DFT results

At the PBEsol level, La₃Cu₃Sb₄ [#220] (-0.75% isotropic strain within the (110) plane) shows an optical absorption threshold at 10 per micron of 1.111 eV, a reflectivity R(λ = 589 nm) of 54.56 %, a refractive index n (λ = 589 nm) of 4.523, an optical extinction coefficient at a wavelength of 589 nm of 3.052, a refractive index n (λ = 193 nm) of 1.247 and an optical extinction coefficient at a wavelength of 193 nm of 2.205.

At the rVV10 level, C16H16N2Se4 [P-1] (remark: doubtful) shows a hole effective mass m_h* harmonically averaged over directions of 4.180 mₑ.

At the HSE06 level, K₂ScInO₄ [#187] (+2% (0001) biaxial strain, out-of-plane dimension fixed) (remark: doubtful) shows a hole effective mass m_h* harmonically averaged over directions of 1.246 mₑ.

At the r²SCAN level, LiSr₂AgO₄ [#123] shows an E_form of -2.0 eV per atom.

At the PBEsol level, ordered Cd₀.₅Zn₀.₅Se [#156] shows an atomic volume of 25 Å³/atom.

At the r²SCAN level, Ge₆Se₅Te [#12] (under an applied pressure of 2 GPa) shows a first-shell Te bond distance (max.) of 2.905 angstrom and a relative volume change of -4.450 %.

At the HSE06 level, CaFeOTe [P21/m] (+2% biaxial strain in the (001) plane, other dimensions held) shows a calculated band-gap energy of 2.5 eV.

At the HSE06+D3(BJ) level, NbReSe₄ [#6] shows an E_form of -0.8 eV per atom.

At the r²SCAN level, Au2InBi2 [P63/mmc] shows an atomic volume of 26 Å³/atom.

At the rVV10 level, C8H18N4O6 [P21/c] (at 1 GPa) (remark: doubtful) shows an electron effective mass m* of 4.09 mₑ.

According to PBEsol, Y₄PdAu₂Zn [#166] has a near-Fermi-level density of states (DOS, window half-width ≈ 0.2 eV) of 0.607 states/eV per atom, a G_Hill of 34.26 GPa, an E_VRH of 91.19 GPa, a stiffness matrix element C11 of 137.0 GPa, a stiffness matrix element C12 of 69.88 GPa and a stiffness matrix element C13 of 63.24 GPa.

According to PBEsol, Ba2YNbO6 [Fm-3m] has an atomic volume of 15 Å³/atom. Measurements on it find a volume of 14.99 Å³/atom (diffraction).

At the PBEsol level, PbP₂O₆ [#162] (under an applied pressure of 7.5 GPa) shows a hole effective mass m_h* harmonically averaged over directions of 0.539 mₑ.

At the HISS level, FeNiCo16 [C2/m] shows a calculated band-gap energy of 0.0 eV.

According to LDA, ZnGa2GeO6 [P-6m2] has a calculated band-gap energy of 0.0 eV.

At the PBEsol+DMFT level, Ru₂O₃ [#12] (cell parameters taken from V₂O₃) shows a calculated band-gap energy of 0.0 eV.

According to LDA, Zr₃Si₅C₈ [#156] has a hole effective mass m_h* harmonically averaged over directions of 0.335 mₑ.

According to rigid-ion Morse (force field), Ca3GeO5 [P-43m] has a G_Hill of 21.57 GPa, an E_VRH of 60.08 GPa, a stiffness matrix element C11 of 107.8 GPa, a stiffness matrix element C12 of 85.65 GPa, a stiffness matrix element C44 of 33.60 GPa and a polycrystalline Poisson's ratio ν (Hill average) of 0.392.

According to LDA (VWN), Pb3Cl4Br2 [P-3m1] has an electron effective mass m* of 0.42 mₑ.

At the r2SCAN-L level, Mg₃ZnPb₂S₄Se₂ [#1] shows an electron effective mass m* of 0.63 mₑ.

At the r²SCAN level, CdGa2SiO6 [R3] (remark: doubtful: the result may have an error that comes from the set-up or the analysis) shows an average first-shell bond length around the Ga site of 2.007 angstrom.

According to HSEsol, TiAl₇ [#225] (remark: doubtful) has a Θ_D (elastic) of 440.6 K.

At the PBEsol level, Ta₂NbS₄ [#6] shows a near-Fermi-level density of states (DOS, window half-width ≈ 0.4 eV) of 0.386 states/eV per atom.

According to DD-RSH-CAM, BiSeI [#11] has a calculated smallest direct gap of 2.174 eV. Measurements on BiSeI (Pnma) find a smallest direct gap of 1.39 eV (film, room-temperature photoluminescence peak).

At the PET-OMat-S (machine-learned potential) level, Ru₅Ir₂Si₂Ge₂ [#156] shows a stiffness matrix element C44 of 31.86 GPa, a polycrystalline Poisson's ratio ν (Hill average) of 0.408, a longitudinal sound velocity v_l (polycrystalline) of 4.795 km/s, a transverse wave speed c_T in a polycrystalline solid of 1.888 km/s and a Θ_D (elastic) of 258.7 K.

According to SCAN, MgZrSe₂ [#194] has an atomic volume of 20 Å³/atom.

According to PET-OMat-S (machine-learned potential), In₂B₃AsSb₄ [#160] has a bulk modulus K of 63 GPa.

At the LDA level, MnWP₂ [#194] shows a net magnetization of 0.3 μ_B/atom.

According to HSE06, MnNi3 [I4/mmm] has a near-Fermi-level density of states (DOS, window half-width ≈ 0.2 eV) of 0.285 states/eV per atom, a spin polarisation of the electronic states near the Fermi level of -33.13 % and a maximum local spin moment of 3.859 μ_B. Experimentally, MnNi3 (alloy, Pm-3m) has an ordered moment of 3.2 μB (for Mn, Neutron diffraction).

According to r2SCAN+rVV10, SnSi₅C₆ [#146] (under uniaxial strain of -2% in the [0001] direction) has an electron effective mass m* of 0.38 mₑ.

According to r²SCAN, CaPbSeO6 [P312] has an E_form of -1.4 eV per atom.

At the rVV10 level, C₄Cl₃CoO₄Ge [#146] shows an electron effective mass m* of 2.38 mₑ.